Simulation summary

PET-MAD-S 1.6 (machine-learned potential) predicts that ScTa₅ in Cmmm has an E_f of 0.1 eV per atom.
DFT-HSE06 predicts that Pb2MgN6C6O6 in R-3 (on the lattice of Ba2MgN6C6O6) has a calculated smallest valence-to-conduction band gap at the same k-point of 4.994 eV.
DFT-r2SCAN gives BaSrZn₄O₆ in C2/m an E_f of -2.0 eV per atom.
MACE-MPA-0+D3(BJ) (machine-learned potential) gives YScCO in P6₃mc a volume of 15 A^3/atom.
When unstrained TiGe2 (Fddd) is measured, the volume is 15.97 Å³/atom (diffraction). DFT-HSE06 gives TiSi2-type TiGe₂ ((100) biaxial strain, ε = -1%) a volume of 15 A^3/atom.
DFT-r2SCAN predicts that La₃RuZn₂ in P4/mmm has a lowest optical phonon frequency at Γ (imaginary shown as negative) of 40.58 cm^-1.
DFT-r2SCAN predicts that WMoRu₅Rh in Amm2 has a volume of 14 A^3/atom.
r²SCAN+rVV10 gives Pb₂CdO₂Cl₂ in C2/m a calculated electronic band gap of 2.7 eV.
r²SCAN-L gives NbPtAg₄ in F-43m a volume of 18 A^3/atom.
DFT-PBEsol gives BaSr₂Y₄O₉ in R3 a total (electronic + ionic) dielectric constant of 18.
Stillinger-Weber (force field) gives CdHg₄SSe₄ in Imm2 a G_Hill of 22.01 GPa, a modulus of elasticity (Hill average) of 58.25 GPa, a ν_H of 0.323, a polycrystalline longitudinal sound velocity of 3.319 km s⁻¹, a v_t (polycrystal) of 1.696 km s⁻¹ and a Debye temperature from elastic constants of 187.7 K.
DD-r²SCANH predicts that Na2YSbTe4 in P2/m has a calculated smallest valence-to-conduction band gap at the same k-point of 1.883 eV.